Simulation summary

compound & symmetry & system & experiment & theory & remark & result \\
\hline
SrCuPt & Imma & - & - & SevenNet-0 (machine-learned potential) & without LO-TO splitting & highest phonon wavenumber at q = 0 (without LO–TO splitting) 182 cm-1 \\
VMoN$_{2}$ & P-6m2 & (0001) plane strained biaxially by +2% & - & DFT (LDA) & - & volume per atom 9.3 A^3/atom \\
AgCuIn2 & Pmm2 & - & - & LAK & doubtful: it includes the strain energy of another functional's geometry & ΔE$_{f}$ 0.18 eV per atom \\
In$_{4}$NPAs$_{2}$ & Pm & +1.2% axial strain in the [010] direction & - & DFT-PBE & - & maximum first-shell In–neighbour separation r$_{max}$ 2.649 Å; mean lateral strain ε$_{lat}$ -0.314 % \\
wurtzite LiF & - & (0001) plane strained biaxially by -2% & - & WC & - & total energy per atom referenced to zero strain 2.105 meV/atom; half-trace of the in-plane stress tensor (compression negative) -1.710 GPa \\
simple cubic Sb & - & - & - & DFT (LDA) & doubtful & electronic DOS in a window of about ±0.4 eV centered on the Fermi energy 0.483 states/eV per atom; total-energy difference E − E_R-3m 48.57 meV/atom \\
Hf$_{3}$S$_{4}$Se$_{2}$ & P-3m1 & (0001) plane strained biaxially by +1% & - & hybrid DFT (HSE06) & - & calculated electronic band gap 0.97 eV \\
WS$_{2}$ & P6$_{3}$/mmc & uniaxial [1-100] strain of +1.5%, laterally clamped & WS2 (single layer, P63/mmc): hole mass 0.4 m_e (monolayer, film, 110 K, ARPES) & PBE+D3(BJ) & - & directionally averaged hole effective mass (harmonic mean) 0.614 m_0; total energy per atom referenced to zero strain 2.926 meV/atom; uniaxial stress (tension positive) 3.658 GPa \\
Mn$_{2}$NCl & P3m1 & ferromagnetically ordered & - & revTPSS & - & electronic DOS in a window of about ±0.2 eV centered on the Fermi energy 0.551 states/eV per atom; average band velocity magnitude at E$_{F}$ 2.167 10⁵ m/s; near-E$_{F}$ spin polarization 25.84 %; largest single-site spin moment (m$_{max}$) 3.198 Bohr magnetons \\
cubic CsGeI$_{3}$ & Pm-3m & - & CsGeI3 (R3m): volume 42.79 Å³/atom (293 K, diffraction) & DFT (LDA) & doubtful: differences from other cells or methods may come from unequal k-meshes, smearings or other settings & volume per atom 39.3 A^3/atom \\
Ag$_{2}$As$_{2}$SnS$_{6}$ & P-3 & - & - & DFT-PBE & - & ΔE$_{f}$ -0.16 eV per atom \\
GeSi$_{7}$ & Cmm2 & - & - & PET-OMAD-S (machine-learned potential) & - & volume per atom 21.4 A^3/atom \\